{"compound": "AlIn2Sb3", "space_group": "Cm", "system": "Cm-ordered, unlike-pair fraction 39%", "method": "PBEsol", "density ρ [g/cm^3]": 5.257, "⟨dNN⟩ [Å]": 2.743, "unit-cell edge length a [Å]": 14.99, "b-axis length [Å]": 4.531, "c [Å]": 12.79, "lattice angle β of the conventional cell [degrees]": 115.2}
{"compound": "Ta4GeC3", "space_group": "P-43m", "method": "PBE", "K0 [GPa]": 171}
{"compound": "SrAl2HfO6", "space_group": "R32", "system": "at 12 GPa", "method": "GLLB-SC", "theoretical band gap Eg [eV]": 6.68}
{"compound": "Na4AgCl5", "space_group": "Immm", "system": "biaxially strained by -4.5% in the (001) plane", "method": "CHGNet 0.3.0 (machine-learned potential)", "strain-induced change in total energy [meV atom⁻¹]": 8.873, "mean in-plane normal stress in the tension-positive convention [GPa]": -1.484}
{"compound": "antifluorite Li2Te", "method": "PBEsol", "lowest zone-center optical phonon frequency (negative if imaginary) [cm-1]": 260.8, "average high-frequency dielectric constant": 5.078, "orientationally averaged refractive index in the long-wavelength limit": 2.253, "birefringence Δn (ne − no)": 0.000}
{"compound": "ordered LiTa0.5Nb0.5O3", "space_group": "C2", "method": "PBE", "shortest Nb–neighbor distance in the first coordination shell [Å]": 1.958, "longest Nb–neighbour distance in the first coordination sphere [Å]": 2.069}
{"compound": "Fe", "space_group": "Im-3m", "experiment": "C12 136 GPa (bcc, single crystal, 298 K), C44 117 GPa (298 K, ambient conditions), ordered moment 2.175 μB (α, for Fe, 300 K, spin moment)", "method": "LDA", "elastic stiffness c12 [GPa]": 195.7, "elastic stiffness c44 [GPa]": 150.9, "maximum site-projected spin moment [μ_B]": 1.926}
{"compound": "ordered GaAs0.5Sb0.5", "space_group": "P3m1", "system": "biaxially strained by +3% in the (0001) plane, cell otherwise fixed", "method": "r2SCANh", "remark": "doubtful: it includes the strain energy of another functional's geometry", "strain-induced change in total energy [meV atom⁻¹]": 41.33}
{"compound": "zabuyelite (Li2CO3)", "space_group": "C2/c", "system": "+1.6% biaxial strain in the (001) plane", "experiment": "unstrained Li2CO3 (C2/c): optical gap 7.5 eV (roughly, between 7.1 and 7.6 eV by the onset's assumed shape, at 295 K, by reflection electron energy loss spectroscopy)", "method": "HSE06@PBE", "theoretical minimum direct energy gap [eV]": 7.251}
{"compound": "BiPb", "space_group": "P4/mmm", "system": "biaxially strained by -3% in the (110) plane, cell otherwise fixed", "method": "PW91", "DOS near EF (about ±0.2 eV) [states/eV per atom]": 0.503, "Fermi velocity averaged over the Fermi surface [10⁵ m/s]": 11.55}
{"compound": "GaPtMg2", "space_group": "F-43m", "method": "PBE", "heat of formation [eV/atom]": -0.48}
{"compound": "C15 Co2Hf", "space_group": "Fd-3m", "system": "ferromagnetic", "method": "PBEsol", "DOS near EF (about ±0.2 eV) [states/eV per atom]": 1.254, "electron spin polarization in an energy window around EF [%]": -44.80, "maximum site-projected spin moment [μ_B]": 0.778}